Simulation summary

Ag2SnTe3 in Cc
functional: HSE06
volume: 33.9 Å^3/atom

Sr2MnGaO5 in Cmc21
functional: r2SCAN
volume: 12.9 Å^3/atom
measured: Sr2MnGaO5 (Ima2): volume = 13.32 Å³/atom (diffraction)

MnFeCoSi in P42/mmc
functional: r2SCAN
volume: 10.8 Å^3/atom

Mn3Sb4 in C2/m
functional: PBE
volume: 21.5 Å^3/atom

potassium cuprate(III) (KCuO2) in Cmcm
functional: r2SCAN
volume: 17.3 Å^3/atom
measured: volume = 17.39 Å³/atom (diffraction)

HfIr2Pt in P4/mmm
functional: PBE
volume: 15.8 Å^3/atom

Cs3RbO2 in P-3m1
functional: r2SCAN+rVV10
volume: 31.7 Å^3/atom

Cu2Ni2MnF10 in P42/mnm
functional: HSE06
volume: 11.6 Å^3/atom